Calculated properties

Crystal & Space group & System & Theory & Remark & Result & expt. \\
\hline
trigonal MoVC$_{2}$ & P$\bar{3}$m1 & - & PET-OMat-S (machine-learned potential) & - & heat of formation -0.15 eV/atom & - \\
rhombohedral NaInO$_{2}$ & R$\bar{3}$m & - & GGA-PBEsol & - & c$_{33}$ 146.8 GPa; c$_{44}$ 44.09 GPa; ν (Hill average) 0.254; isotropic aggregate V$_{P}$ 5.598 km/s; aggregate shear-wave velocity V$_{S}$ 3.215 km/s; Debye temperature (elastic) 459.2 K & - \\
B3 AlP & - & - & GFN1-xTB (tight binding) & - & volume 21.5 Å³ per atom & - \\
B2 LiMg & Pm-3m & - & GGA-PBE & doubtful & average band velocity magnitude at E$_{F}$ 9.043 10⁵ m/s & - \\
wurtzite BP & P6$_{3}$mc & at 16 GPa & GGA-PBEsol & - & shear modulus (VRH average) 180.1 GPa; Hill Young's modulus E$_{H}$ 427.6 GPa; c$_{11}$ 499.9 GPa; c$_{12}$ 109.6 GPa; c$_{13}$ 65.26 GPa & BP (F-43m) at ambient pressure: shear modulus 157 GPa (polycrystal, derived from nanoindentation modulus and X-ray bulk modulus), Young's modulus 324 GPa \\
L11 PtCu & R$\bar{3}$m & at 20 GPa & GGA-PBEsol & - & volume 12.5 Å³ per atom & - \\
TiNiGe half-Heusler & - & - & GGA-PBEsol & - & total (electronic + ionic) dielectric constant 27.8 & - \\
LiZnN & F-43m & +1.5% biaxial strain in the (111) plane & GGA-PBEsol & - & lattice parameter along the a axis 4.893 angstrom; calculated density 4.897 g/cm^3; average distance from each atom to its closest neighbor 2.084 angstrom; shortest Zn–X distance (X in the first shell) 2.089 angstrom; distance from zinc to the furthest atom in its first coordination sphere 2.129 angstrom; lattice strain perpendicular to the (111) planes -0.938 % & unstrained LiZnN (F-43m): a = 4.9 Å; unstrained LiZnN (antifluorite type, F-43m): density 4.61 g/cm³ \\
LaCu2 & P6/mmm & - & GGA-PBEsol & - & ρλ figure of merit for basal-plane transport 9.622 10⁻¹⁶ Ω m²; ρλ along the c-axis 15.35 10⁻¹⁶ Ω m² & - \\
orthorhombic TaW$_{3}$ & Cmmm & - & GGA-PBEsol & - & volume 16.1 Å³ per atom & - \\
Li & Fm-3m & - & GGA-PBE & - & c$_{44}$ 11.38 GPa; ν (Hill average) 0.322 & Li (bcc, Im-3m): Poisson's ratio 0.36 \\
L12 Zr$_{3}$Al & - & - & r²SCAN & - & room-temperature resistivity 36.4 μΩ·cm & resistivity 93 μΩ cm (293 K) \\
trigonal TiWC & P3m1 & - & revPBE & - & electronic DOS in a window of about ±0.2 eV centered on the Fermi energy 0.321 states/eV per atom; average band velocity magnitude at E$_{F}$ 2.180 10⁵ m/s & - \\
BaAlGa & P-6m2 & - & GGA-PBE & - & incompressibility 36 GPa & - \\
cubic ScCuSn & F$\bar{4}$3m & - & GGA-PBEsol & - & incompressibility 95 GPa & - \\
WMoGe & P3m1 & - & DFT-LDA & - & volume 15.1 Å³ per atom & - \\